Computed values

γ-NaAsSe2 by a fit to the RPA's screening (on r²SCAN's bands) → screening wavenumber 1.14 Å⁻¹
GdIr3O6 (space group C2/m), (131) surface by DFT-r2SCAN → surface energy per unit area 1.40 J m⁻²
CaV2O4 (space group P2_1) by r²SCAN+U → bulk elastic modulus 126 GPa
Hg5Bi2 (space group R-3m), (11-23) surface by r²SCAN+D4 → surface energy per unit area 0.36 J m⁻²
LiBC (space group P63/mmc) by r²SCAN+rVV10 → calculated density 2.18 g/cm^3, energy above the convex hull of competing phases -88 meV atom⁻¹, energy of cohesion 5.66 eV per atom
Ti4ON4 (space group I4/m), (110) surface by DFT-PBEsol → surface energy per unit area 1.68 J m⁻²
MgAl3NOF12 (space group P1) by DFT-HSE06 → calculated direct band gap 4.02 eV
AgCu2Sc3Se6 (space group P31m) by DFT-HSE06 → calculated energy band gap 1.74 eV
TlNbI3BrCl2 (space group P1) by vdW-DF-cx → calculated density 4.83 g/cm^3, energy above the convex hull of competing phases 34 meV atom⁻¹
TeSeO4 (space group Cc) by r²SCAN+rVV10 → average volume per atom 15.1 A^3/atom; vs lab value: TeSeO4 (P1): volume = 15.14 Å³/atom (diffraction)
Cs2ZrTe3 (space group Cmcm) by DFT-r2SCAN → bulk elastic modulus 15 GPa
B2P2O7F2 (space group P1) by DFT-r2SCAN (remark: without LO-TO splitting) → highest Γ-point phonon frequency 1234 1/cm
Ba2Re2O9 (space group Pnma) by DFT-HSE06 → calculated energy band gap 3.74 eV
Ge4O3Se5 (space group P2) by DFT-HSE06 → calculated energy band gap 2.44 eV
La4YbSi3O13 (space group P63) by DFT-r2SCAN → calculated density 5.86 g/cm^3, energy above the convex hull of competing phases -29 meV atom⁻¹, energy of cohesion 6.82 eV per atom
NiSeS (space group P3m1) by r²SCAN+rVV10 → calculated density 5.63 g/cm^3, energy above the convex hull of competing phases 63 meV atom⁻¹, energy of cohesion 3.90 eV per atom, D(E_F) 0.42 per eV per atom